Simulation summary

## C6H18Cr2N12 [R-3], -0.8% uniaxial strain along [1-100]
r2SCAN+rVV10 results
cell volume per atom: 10.0 A^3/atom

## Ti2TaNi [P4/mmm]
DFT-PBEsol results
D(E) averaged from about 0.2 eV below to about 0.2 eV above E_F: 0.904 states/eV per atom
mean carrier speed at the Fermi energy: 2.765 10⁵ m/s

## ilmenite-type zinc tin trioxide, +2.25% shear, axes [11-20] and [0001]
DFT-HSE06 results
energy at which optical absorption first reaches 10 per micrometre: 4.552 eV
reflectance R at λ = 589 nm: 10.59 %
n at 589 nm: 1.965
imaginary part of the refractive index at 589 nm: 0.000
n at 193 nm: 2.164
imaginary part of the refractive index at 193 nm: 0.414

## CuGaSi2O6 [R3]
SevenNet-l3i5 (machine-learned potential) results
lowest optical phonon frequency at Γ (imaginary shown as negative): 95.59 cm-1

## W3MoSe4Te4 [Pm], (001) biaxial strain, ε = -3%
rev-vdW-DF2 results
cell volume per atom: 23.4 A^3/atom

## Na4GaCl5 [C2/m]
PET-OMat-S (machine-learned potential) results
formation enthalpy: -1.72 eV atom⁻¹

## L10 VRh
DFT-PBEsol results
cell volume per atom: 13.2 A^3/atom
expt.: volume 13.58 Å³/atom (diffraction)

## Pt10AlGaAs2 [I4/mmm]
DFT-HSE06 results
D(E) averaged from about 0.4 eV below to about 0.4 eV above E_F: 0.122 states/eV per atom
polycrystalline shear modulus in the Voigt-Reuss-Hill approximation: 78.19 GPa
Hill-averaged Young's modulus: 210.3 GPa
C11: 368.0 GPa
C12: 132.7 GPa
C13: 181.2 GPa

## MgCo2Sn [P4/mmm]
DFT-r2SCAN results
C13: 118.4 GPa
C33: 192.5 GPa
C44: 102.1 GPa
Poisson's ratio ν_H in the Hill approximation: 0.268
aggregate compressional wave velocity V_P: 5.667 km s⁻¹
transverse elastic wave velocity in the polycrystal: 3.192 km s⁻¹

## ZrSnS2Se2 [P3m1], -2.4% biaxial strain in the (0001) plane
rev-vdW-DF2 results
cell volume per atom: 23.4 A^3/atom

## SnV2S6 [C2/m], spin-restricted
r2SCAN+D3(BJ) results
remark: doubtful: the average over energy may be far from the value at the Fermi level itself, and can even change the other way
D(E) averaged from about 0.4 eV below to about 0.4 eV above E_F: 0.545 states/eV per atom

## Nb2MoAl [P4_2/mmc]
DFT-PBEsol results
cell volume per atom: 16.5 A^3/atom

## NaFeO2 (sodium ferrite) [P2/c]
PBEsol+DMFT results
largest local d moment surviving at long times in the paramagnet: 4.713 μ_B
largest instantaneous d-shell moment m_inst: 4.739 μ_B

## Ba2PbBr3I3 [P3]
PET-OMAD-S (machine-learned potential) results
polycrystalline shear modulus in the Voigt-Reuss-Hill approximation: 12.79 GPa
Hill-averaged Young's modulus: 33.55 GPa
max. Γ phonon freq. (computed cell): 125.0 cm-1
ΔE relative to the P-62m configuration: -3.972 meV atom⁻¹
Poisson's ratio ν_H in the Hill approximation: 0.311
aggregate compressional wave velocity V_P: 2.797 km s⁻¹

## KLiCrO4 [I-4], +2% biaxial strain parallel to (001), zero out-of-plane strain
DFT-HSE06 results
calculated minimum direct band gap: 4.671 eV
energy relative to the unstrained structure: 2.038 meV atom⁻¹
average in-plane stress (tensile positive): 1.128 GPa

## AgCu2ZrSe4 [I-42m]
DFT-PBEsol results
formation enthalpy: -0.42 eV atom⁻¹

## Sr2FeZnO6 [Fm-3m]
TM results
magnetization M: 0.40 μB/atom

## Au4NiCd [P4/mmm]
DFT-PBEsol results
density: 16.36 g/cc
mean nearest-neighbour distance: 2.751 angstrom
lattice constant a: 2.956 angstrom
unit-cell parameter c: 11.14 angstrom
average Au-site bond length (12 nearest neighbors): 2.865 angstrom

## Pb5SSe2Te2 [R-3m], R-3m ordered phase, 14% dissimilar pairs
MACE-MPA-0 (machine-learned potential) results
energy relative to the R-3m ordering with 29% unlike pairs: -0.115 meV atom⁻¹

## Zn7Se6Te [R3m]
DFT-PBEsol results
calculated minimum direct band gap: 0.383 eV

## FeCoIn [P3m1]
TASK results
D(E) averaged from about 0.2 eV below to about 0.2 eV above E_F: 0.782 states/eV per atom
spin polarization around the Fermi energy: -64.30 %
maximum local spin moment: 3.067 μ_B

## Ca3MgB16 [Pm]
DFT-r2SCAN results
remark: doubtful: it includes the strain energy of another functional's geometry
formation enthalpy: -0.32 eV atom⁻¹

## Mo3W3Sn2 [R-3]
SevenNet-l3i5 (machine-learned potential) results
remark: without LO-TO splitting
highest Γ-point phonon frequency: 236 cm-1

## BaIrCu2 [R-3m]
DFT-r2SCAN results
formation enthalpy: -0.09 eV atom⁻¹